B1 N1 [F-43m, No. 216]; LDA; shear modulus (Hill average) 405.4 GPa; Young's modulus (Hill average) 912.2 GPa; energy relative to the P-6m2 structure -64.05 meV/atom; vs expt.: shear modulus = 399 GPa (zincblende, single crystal, Brillouin scattering), Young's modulus = 860 GPa (cubic)
half-Heusler TiNiSn; rSCAN; shear modulus (Hill average) 76.98 GPa; Young's modulus (Hill average) 194.7 GPa; elastic constant C11 247.9 GPa; elastic constant C12 82.74 GPa; elastic constant C44 73.45 GPa; vs expt.: shear modulus = 67.5 GPa (half-Heusler, isotropic polycrystal, printed as c44, RUS), Young's modulus = 171.6 GPa (half-Heusler, polycrystal, RUS)
As4 B3 In1 [P-43m, No. 215]; PBEsol (remark: doubtful); shear modulus (Hill average) 57.58 GPa; Young's modulus (Hill average) 145.8 GPa; elastic constant C11 168.5 GPa; elastic constant C12 71.64 GPa; elastic constant C44 64.64 GPa; Poisson's ratio (Hill average) 0.266
3R graphite (C), R-3m starting geometry (form 2); rev-vdW-DF2; shear modulus (Hill average) 115.8 GPa; Young's modulus (Hill average) 279.4 GPa; energy relative to the P63/mmc structure -2.08 meV/atom; Poisson's ratio (Hill average) 0.207; vs expt.: C (Fd-3m): shear modulus = 535.7 GPa (295 K, Voigt-Reuss-Hill average of measured elastic constants); C (diamond, Fd-3m): Young's modulus = 1200 GPa (298 K), Poisson's ratio = 0.07 (indenter)
ordered Cd0.2Hg0.8S [R3m, No. 160]; Stillinger-Weber (force field); shear modulus (Hill average) 27.21 GPa; Young's modulus (Hill average) 71.90 GPa; elastic constant C11 105.5 GPa; elastic constant C12 49.66 GPa; elastic constant C13 45.57 GPa; elastic constant C33 110.8 GPa
Al3 Co3 Ta1 Ti1 [R-3m, No. 166]; MACE-MPA-0 (machine-learned potential); shear modulus (Hill average) 62.84 GPa; Young's modulus (Hill average) 163.9 GPa; elastic constant C11 252.8 GPa; elastic constant C12 91.80 GPa; elastic constant C13 77.00 GPa; elastic constant C33 258.4 GPa
Th2SbO2I [P4mm]; r²SCAN (remark: doubtful: it relaxed to a cell whose proportions differ from the given one's by over 8%); shear modulus (Hill average) 27.30 GPa; Young's modulus (Hill average) 61.72 GPa; elastic constant C11 141.2 GPa; elastic constant C12 18.14 GPa; elastic constant C13 12.06 GPa
Nb1 P1 [I41md, No. 109]; r²SCAN; shear modulus (Hill average) 112.7 GPa; Young's modulus (Hill average) 283.5 GPa; elastic constant C11 342.1 GPa; elastic constant C12 153.5 GPa; elastic constant C13 126.7 GPa; elastic constant C33 275.0 GPa; vs expt.: C11 = 350 GPa (tetragonal non-centrosymmetric, single crystal, 77 K, ultrasound pulse-echo), C33 = 270 GPa (tetragonal non-centrosymmetric, single crystal, 77 K, ultrasound pulse-echo)
In3Al2P5 [Imm2]; GFN1-xTB (tight binding); shear modulus (Hill average) 29.58 GPa; Young's modulus (Hill average) 77.70 GPa; Poisson's ratio (Hill average) 0.313; Vickers hardness (empirical estimate) 4.467 GPa; longitudinal speed of sound in a polycrystal 5.359 km/s; transverse speed of sound in a polycrystal 2.794 km/s
CdI2-type MgI2 [P-3m1, No. 164]; LDA; shear modulus (Hill average) 11.80 GPa; Young's modulus (Hill average) 29.64 GPa; elastic constant C11 53.03 GPa; elastic constant C12 15.18 GPa; elastic constant C13 8.63 GPa
N3 Nb2 Zr4 [C2/m, No. 12]; MACE-MPA-0 (machine-learned potential); shear modulus (Hill average) 85.72 GPa; Young's modulus (Hill average) 225.3 GPa; Poisson's ratio (Hill average) 0.314; longitudinal speed of sound in a polycrystal 6.628 km/s; transverse speed of sound in a polycrystal 3.450 km/s; elastic Debye temperature 464.1 K
zinc-blende GaAs [F-43m]; GFN1-xTB (tight binding); shear modulus (Hill average) 28.90 GPa; Young's modulus (Hill average) 73.97 GPa; elastic constant C11 83.31 GPa; elastic constant C12 42.30 GPa; elastic constant C44 36.37 GPa; Poisson's ratio (Hill average) 0.280; vs expt.: shear modulus = 46.6 GPa, Young's modulus = 117 GPa, C11 = 118.8 GPa (single crystal, 298 K, adiabatic), C12 = 54 GPa, C44 = 59.5 GPa (298 K), Poisson's ratio = 0.24
ordered MgS0.6Se0.4 [R3m, No. 160]; PET-MAD-S 1.6 (machine-learned potential); shear modulus (Hill average) 19.70 GPa; Young's modulus (Hill average) 52.60 GPa; elastic constant C11 86.29 GPa; elastic constant C12 39.61 GPa; elastic constant C13 33.46 GPa; elastic constant C33 92.10 GPa
PbBr2 [P3m1]; rVV10; shear modulus (Hill average) 7.48 GPa; Young's modulus (Hill average) 19.79 GPa; elastic constant C11 31.06 GPa; elastic constant C12 15.18 GPa; elastic constant C13 14.37 GPa
ScYN2 [P4/mmm], on the lattice of ScInN2; r²SCAN; shear modulus (Hill average) 173.4 GPa; Young's modulus (Hill average) 426.0 GPa; elastic constant C11 494.6 GPa; elastic constant C12 187.1 GPa; elastic constant C13 120.0 GPa
Ti2 W5 [Fmmm, No. 69]; PET-OMAD-S (machine-learned potential); shear modulus (Hill average) 76.14 GPa; Young's modulus (Hill average) 205.3 GPa
Na2 Rb2 S3 Se3 [Cm, No. 8]; PET-MAD-S 1.6 (machine-learned potential); shear modulus (Hill average) 10.26 GPa; Young's modulus (Hill average) 26.05 GPa; Poisson's ratio (Hill average) 0.270; longitudinal speed of sound in a polycrystal 3.186 km/s; transverse speed of sound in a polycrystal 1.788 km/s; elastic Debye temperature 194.0 K
Li3 S4 Sb1 [P-43m, No. 215]; PBE; shear modulus (Hill average) 5.93 GPa; Young's modulus (Hill average) 14.72 GPa; elastic constant C11 24.24 GPa; elastic constant C12 2.13 GPa; elastic constant C44 3.80 GPa
AgAlSi2N4 [I-4]; PET-OMAD-S+D3(BJ) (machine-learned potential); shear modulus (Hill average) 94.12 GPa; Young's modulus (Hill average) 247.2 GPa; elastic constant C11 301.1 GPa; elastic constant C12 188.4 GPa; elastic constant C13 175.6 GPa; elastic constant C33 304.4 GPa
Al1 N4 Sc1 Y2 [I4/mmm, No. 139]; SevenNet-l3i5 (machine-learned potential); shear modulus (Hill average) 110.4 GPa; Young's modulus (Hill average) 275.4 GPa; elastic constant C11 298.4 GPa; elastic constant C12 105.1 GPa; elastic constant C13 124.0 GPa; elastic constant C33 340.6 GPa
La1 Lu1 O3 [C2/m, No. 12]; MACE-MPA-0 (machine-learned potential); shear modulus (Hill average) 34.25 GPa; Young's modulus (Hill average) 93.74 GPa
Hf1 K1 La1 O4 [P4/nmm, No. 129]; r²SCAN; shear modulus (Hill average) 44.72 GPa; Young's modulus (Hill average) 116.3 GPa; elastic constant C11 184.5 GPa; elastic constant C12 35.02 GPa; elastic constant C13 76.65 GPa
O1 S1 Sn1 [P213, No. 198]; MACE-MPA-0 (machine-learned potential); shear modulus (Hill average) 10.42 GPa; Young's modulus (Hill average) 30.07 GPa; elastic constant C11 123.9 GPa; elastic constant C12 70.27 GPa; elastic constant C44 4.85 GPa; Poisson's ratio (Hill average) 0.443
Al7 Cu3 Ni2 Ru2 [P4mm, No. 99]; PET-OMat-S (machine-learned potential); shear modulus (Hill average) 70.08 GPa; Young's modulus (Hill average) 181.5 GPa; elastic constant C11 205.4 GPa; elastic constant C12 119.6 GPa; elastic constant C13 115.9 GPa; elastic constant C33 215.1 GPa